With optPBE-vdW, we obtain for chalcopyrite zinc tin antimonide (remark: without LO-TO splitting) a highest optical phonon frequency at Γ of 185 cm^-1.
With PBEsol on HSE06 bands + spin-orbit coupling, we obtain for Al₄P₂AsSb (Amm2) (biaxial ε_∥ = -1.5%, (001) plane) a one-third of the trace of the electron mobility tensor at 300 K of 721.7 cm2/V·s, an average electron mobility μ_e parallel to the strain plane at 300 K of 587.7 cm2/V·s, a cross-plane electron mobility (normal to the strained plane, 300 K) of 989.8 cm2/V·s, a p-type carrier mobility at 300 K (orientational average) of 331.4 cm2/V·s, an average hole mobility in the strained plane at 300 K of 403.9 cm2/V·s and a mobility of holes along the normal to the strained plane at T = 300 K of 186.4 cm2/V·s.
Calculations on molybdenum dinitride (P6₃/mmc) with GGA-PBEsol yield a lowest optical phonon frequency at Γ (imaginary shown as negative) of 161.8 cm^-1, a directionally averaged lattice thermal conductivity κ_L at 300 K of 123.9 W/m-K, a κ_L (⊥ c, 300 K) of 117.7 W/m-K, a lattice contribution to the c-axis thermal conductivity at 300 K of 136.3 W/m-K and an average lattice thermal conductivity of the isotopically pure crystal at 300 K of 176.2 W/m-K.
Calculations on In₂GaAl₂As₅ (I4̄m2) with r2SCAN meta-GGA (remark: without LO-TO splitting) yield a highest optical phonon frequency at Γ of 374 cm^-1.
Calculations on Ca₃SnS₄ (P4/mmm) with r2SCAN meta-GGA yield a theoretical min. direct gap of 0.573 eV.
With revPBE0, we obtain for Sn₃CdSSe₃ (R3m) a theoretical min. direct gap of 0.998 eV.
Calculations on PdGeSe₄ (P2/m) with DFT-LDA yield a cell volume per atom of 20.7 Å3/atom.
With r2SCAN meta-GGA, we obtain for BaIrSnO6 (P312) (remark: not the ground state) a lowest optical phonon frequency at Γ (imaginary shown as negative) of 88.70 cm^-1.
With LDA (VWN), we obtain for PrAuPb (P63mc) a net magnetic moment μ of 0.71 μB/atom.
With GGA-PBEsol, we obtain for BaVF₆ (R3̄m) a net magnetic moment μ of 0.12 μB/atom.
With AM05, we obtain for CsKNb2O6 (R3m) (remark: doubtful) a directional harmonic mean hole mass ⟨1/m_h*⟩⁻¹ of 1.943 m_0.
With HISS+SOC, we obtain for chalcopyrite ZnSnP2 (I-42d) (+1.5% uniaxial strain along [110]) a theoretical min. direct gap of 1.976 eV. As measured, unstrained ZnSnP2 (I-42d) has a band gap of 1.66 eV.
Calculations on ZnAu₂Al (P4/mmm) (lattice fixed to that of MgAu₂Al) with optB86b-vdW yield a DOS near E_F (about ±0.2 eV) of 0.259 states/eV per atom and an avg. Fermi velocity v_F of 12.01 10⁵ m/s.
Calculations on chlorine azide (Cmc2₁) with GW (G0W0 from PBE) yield a theoretical min. direct gap of 5.955 eV.
Calculations on AlB3N4 (P-4m2) with GFN1-xTB (tight binding) yield a cell volume per atom of 7.2 Å3/atom.
With SevenNet-0 (machine-learned potential), we obtain for Mg₂ScNbO₆ (R3) a lowest optical phonon frequency at Γ (imaginary shown as negative) of 181.9 cm^-1.
With r2SCAN meta-GGA, we obtain for KAlSe₂ (I4/mcm) a theoretical E_g of 3.62 eV.
With r2SCAN meta-GGA, we obtain for zinc blende mercury selenide (F4̄3m) a unit-cell edge length a of 6.184 angstrom, a density of 7.853 g/cm^3, a mean nearest-neighbour (NN) spacing of 2.678 angstrom and a mean separation ⟨d⟩ between mercury and its 4 closest neighbors of 2.678 angstrom. As measured, it has a = 6.08 Å (zincblende) and a density of 8.21 g/cm³ (cubic, 298 K).
With HSE12s, we obtain for BaLu₂O₄ (Cmcm) a cell volume per atom of 15.0 Å3/atom.
With HSE06 hybrid DFT, we obtain for VB₃ (R3̄m) a cell volume per atom of 8.2 Å3/atom.
With PET-OMat-S (machine-learned potential), we obtain for ScCoZn (Imma) a lowest optical phonon frequency at Γ (imaginary shown as negative) of 42.15 cm^-1.
With GGA-PBEsol, we obtain for In₃Al₂AsSb₄ (R3m) (biaxial ε_∥ = -1%, (0001) plane) a cell volume per atom of 30.6 Å3/atom.
Calculations on Cd₃SeSTe (C222₁) with r2SCAN+D4 yield a m_e* of 0.11 m_0.
Calculations on Sr₂Ni₂Si₅Ge (Amm2) (at a pressure of 4 GPa) with vdW-DF-cx yield a DOS near E_F (about ±0.2 eV) of 0.302 states/eV per atom.
Calculations on RbClF₆ (R3̄m) with r2SCAN+D3(BJ)-ATM yield an ε_s of 8.7.
With GGA-PBEsol, we obtain for AgCuCdSiTe₄ (I4̄) a lowest optical phonon frequency at Γ (imaginary shown as negative) of 33.19 cm^-1.
With MACE-MPA-0 (machine-learned potential), we obtain for Mn₃Pt (P6₃/mmc) a lowest optical phonon frequency at Γ (imaginary shown as negative) of 87.82 cm^-1.
With r2SCAN+rVV10, we obtain for Pb₄SnTe₅ (R3̄m) (biaxial ε_∥ = -1%, (0001) plane) a total energy per atom referenced to zero strain of 1.459 meV per atom and a mean in-plane stress (negative in compression) of -0.682 GPa.
Calculations on TiNbGaAl (Pmmm) (biaxial ε_∥ = +2%, (100) plane) with PET-OMat-S (machine-learned potential) (remark: without LO-TO splitting) yield a highest optical phonon frequency at Γ of 315 cm^-1.
With r2SCAN meta-GGA, we obtain for Cu₂SiSe₃ (Imm2) a longest Si–neighbour distance in the first coordination sphere of 2.427 angstrom.
With MS0, we obtain for Al₂TaC₃ (P3̄m1) a DOS near E_F (about ±0.2 eV) of 0.271 states/eV per atom.
Calculations on löllingite-type ruthenium diarsenide (uniaxial [001] strain of +3%) with r2SCAN meta-GGA yield a unit-cell edge length a of 5.384 angstrom, a length of lattice vector b of 6.198 angstrom, a lattice constant c of 3.091 angstrom, a density of 8.078 g/cm^3, a mean nearest-neighbour (NN) spacing of 2.456 angstrom and a shortest As nearest-neighbour distance of 2.456 angstrom. Experimentally, RuAs2 (Pnnm) has a = 5.428, b = 6.183, c = 2.969 Å (diffraction, on the paper's own axes). Experimentally, unstrained RuAs2 (anduoite (marcasite type), Pnnm) has a density of 8.25 g/cm³.